First-principles data

formula; symmetry; functional; estimated energy of Ce³⁺'s 5d-4f emission [eV]
NaLiGd2Si4N8; Pca2_1, no. 29; an estimate of Ce³⁺'s light (r²SCAN+U ΔSCF and a learned potential's force constants, scaled to measurement); 2.09